First-principles data

According to optPBE-vdW, magnesite (magnesium carbonate) has an atomic volume of 9.6 A^3/atom. When it is measured, the volume is 9.32 Å³/atom (diffraction).